Calculated properties

When zinc-blende InP (F-43m) (+2% biaxial strain in the (001) plane) is calculated with GFN1-xTB (tight binding), the strain energy per atom is 4.991 meV/atom and the mean biaxial stress (tension positive) is 1.499 GPa.
We ran DFT (r2SCAN) on a 2D slab of GeSnS<sub>2</sub>Se<sub>2</sub> (uniaxially strained by +1.2% along a shortest lattice vector) and found that its hole conductivity effective mass (directional harmonic mean) is 0.472 m_0, its strain energy per atom is 1.093 meV/atom and its uniaxial stress (tension positive) is 0.814 N/m.
When Co<sub>2</sub>Ni<sub>5</sub> (Immm) is calculated with WC (remark: doubtful: it includes the strain energy of another functional's geometry), the heat of formation is 0.00 eV per atom.
We ran r2SCAN0+D4 on Li<sub>2</sub>N<sub>2</sub>S<sub>3</sub>O<sub>3</sub> (C2) (under uniaxial strain of +1% in the [100] direction) and found that its calculated electronic band gap is 2.15 eV.
In the lab, RbBr (Fm-3m) shows a highest zone-centre phonon of 88 cm⁻¹ (film, far-infrared transmission). We ran DFT-PBEsol on B1 RbBr (remark: without LO-TO splitting) and found that its highest-frequency Γ mode without LO–TO splitting is 88 cm⁻¹.
We ran MACE-MPA-0 (machine-learned potential) on MnFe<sub>2</sub>Ni<sub>9</sub> (P4/mmm) and found that its frequency of the lowest Γ-point optical mode (negative values denote imaginary frequencies) is 109.0 cm⁻¹.
We ran DFT-PBEsol on zinc-blende SiGe ((001) plane strained biaxially by -0.75%) and found that its hole conductivity effective mass (directional harmonic mean) is 0.145 m_0, its strain energy per atom is 1.146 meV/atom and its mean biaxial stress (tension positive) is -1.148 GPa.
We ran HSE06@PBE on ZnSiN<sub>2</sub> (R3m) ((0001) plane strained biaxially by -2.4%) and found that its calculated electronic band gap is 2.30 eV.
When BeS (F-43m) is measured, the bulk modulus is 105 GPa. When wurtzite BeS (P6<sub>3</sub>mc) is calculated with MACE-MPA-0 (machine-learned potential), the incompressibility is 114 GPa.
We ran DFT-PBE on SnSe<sub>2</sub>O<sub>6</sub> (P2<sub>1</sub>/c) and found that its calculated electronic band gap is 3.05 eV.
When NiZnGa<sub>4</sub> (C2/m) ((001) plane strained biaxially by -0.75%) is calculated with DFT-PBE, the D(E) averaged from about 0.2 eV below to about 0.2 eV above E<sub>F</sub> is 0.317 states/eV per atom.
When SnZr<sub>2</sub>GeO<sub>8</sub> (Pmm2) is calculated with DFT-PBE (remark: doubtful: it includes the strain energy of another functional's geometry), the heat of formation is -2.35 eV per atom.
When Mn2NiO3 (P-3m1) is calculated with DFT-PBEsol, the magnetic moment is 1.73 μB/atom.
When Li<sub>2</sub>TaNbO<sub>6</sub> (R-3) (under uniaxial strain of -2% in the [1-100] direction) is calculated with DFT-PBEsol, the unit cell dimension a is 5.092 Å, the unit-cell edge length c is 13.82 Å, the density is 6.095 g cm⁻³, the average nearest-neighbor distance is 1.966 Å, the minimum first-shell coordination distance d<sub>min</sub> of Ta is 1.979 Å and the largest Ta–ligand distance in the first coordination shell is 1.986 Å.
We ran PBE+D3(BJ) on VPtSe4 (C2/m) and found that its heat of formation is -0.43 eV per atom.
When ε-LiV<sub>2</sub>O<sub>5</sub> is calculated with DFT-PBEsol, the density is 3.416 g cm⁻³, the average nearest-neighbor distance is 1.770 Å, the unit cell dimension a is 3.556 Å, the lattice parameter b is 11.25 Å, the unit-cell edge length c is 4.590 Å and the mean bond length between the Li site and its 8 nearest neighbours is 2.423 Å.
We ran WC on a 2D slab of Mo<sub>2</sub>SeTe<sub>3</sub> (uniaxially strained by -0.5% along a shortest lattice vector) and found that its calculated minimum direct band gap is 1.167 eV.
When CoZnOS (P3m1) ((0001) plane strained biaxially by -1.2%) is calculated with DFT-PBEsol, the D(E) averaged from about 0.2 eV below to about 0.2 eV above E<sub>F</sub> is 0.625 states/eV per atom, the mean Fermi velocity ⟨v<sub>F</sub>⟩ is 1.583 10⁵ m/s, the spin polarization near the Fermi level is -79.40 %, the largest on-site spin moment is 2.393 μ_B, the strain energy per atom is 2.084 meV/atom and the mean biaxial stress (tension positive) is -1.881 GPa.
When AuCu<sub>2</sub> (P-3m1) (under uniaxial strain of -1% in the [0001] direction) is calculated with revPBE (remark: without LO-TO splitting), the highest-frequency Γ mode without LO–TO splitting is 226 cm⁻¹.
When ScBN<sub>2</sub> (P3m1) is calculated with rev-vdW-DF2, the hole conductivity effective mass (directional harmonic mean) is 1.113 m_0.
When Sr<sub>2</sub>ScNbO<sub>6</sub> (I4/mmm) is calculated with PBEsol0 (remark: doubtful: it includes the strain energy of another functional's geometry), the E − E(Amm2 ordering) is -40.73 meV/atom.
In the lab, FeAl (Pm-3m) shows a = 2.903 Å (CsCl type) and a density of 5.56 g/cm³. We ran DFT-PBEsol on CsCl-type FeAl and found that its unit cell dimension a is 2.844 Å, its density is 5.979 g cm⁻³ and its average nearest-neighbor distance is 2.463 Å.
Experimentally, HfGeO4 (I41/a) has a volume of 10.34 Å³/atom (diffraction). We ran DFT-PBEsol on HfGeO<sub>4</sub> (R-3m) and found that its volume is 25.1 Å³/atom.
When Pb2FeTaO6 (P4/mmm) (-1% biaxial strain in the (100) plane) is calculated with DFT-PBE, the volume is 12.9 Å³/atom.